Calculated properties

* tetragonal Ge3 O8 Zr1 [P-4m2, tetragonal]: r2SCAN electron effective mass 0.27 m_0
* Bi3 S2 Sb3 Se1 Te6, 2D slab, under an in-plane biaxial strain of +1.6%: GLLB-SC calculated bandgap energy 1.43 eV
* cubic BaF2 [Fm-3m]: MACE-MPA-0 (machine-learned potential) bulk modulus 56 GPa; vs experiment: bulk modulus = 57 GPa (cubic, 293 K, polycrystal average from single-crystal data)
* hexagonal BaFe2O4 (barium monoferrite) [P6322, hexagonal]: PBEsol mean atomic volume 15.4 A^3/atom; vs experiment: BaFe2O4 (Cmc21): volume = 15.40 Å³/atom (diffraction)
* monoclinic Ge1 O4 Sn2 Zn1 [Cm, monoclinic], ε_biax = +2.4% in the (100) plane: PBE mean atomic volume 17.9 A^3/atom
* spinel germanium(IV) nitride, ε_biax = +2% in the (111) plane, all other strains zero: HSE06@PBE calculated bandgap energy 2.96 eV
* orthorhombic HfTiO4 (hafnium titanate) [Cmmm, orthorhombic]: SevenNet-l3i5 (machine-learned potential) total-energy difference E − E_P4/mmm -160.8 meV atom⁻¹
* orthorhombic Co1 Fe2 Ni1 [Imm2, orthorhombic]: PBE mean atomic volume 11.3 A^3/atom
* tetragonal Ca1 Pb2 Ti2 [P4/nmm, tetragonal]: PBEsol a-axis lattice constant 4.438 Å, lattice parameter c 12.78 Å, density 7.261 g cm⁻³, average nearest-neighbor distance ⟨dNN⟩ 2.910 Å, shortest Ti–X distance (X in the first shell) 2.731 Å, distance from Ti to its farthest first-shell neighbor 3.138 Å
* TaNbCN [P3m1], +1.2% biaxial strain in the (11-20) plane: PBEsol density of states within about 0.2 eV of the Fermi energy 0.602 states/eV per atom, E_strain 3.463 meV atom⁻¹, average of the two in-plane principal stresses (tension taken as positive) 3.753 GPa
* trigonal Cd1 Ni1 O2 [P3m1, trigonal]: PBE density of states within about 0.2 eV of the Fermi energy 0.475 states/eV per atom, ⟨vF⟩ 1.821 10⁵ m/s, electron spin polarization in an energy window around EF -94.25 %, maximum local spin moment 1.579 μB
* zircon-type ZrSiO4, ε_biax = +1.5% in the (100) plane: r2SCAN mean atomic volume 11.2 A^3/atom; vs experiment: unstrained ZrSiO4 (I41/amd): volume = 10.94 Å³/atom (diffraction)